Calculated properties

Experimentally, MgPbF6 (R-3) has a volume of 13.88 Å³/atom (diffraction). Within DFT-HSE06, MgPbF6 [R-3] is found to have an average volume per atom of 15.0 Å^3/atom.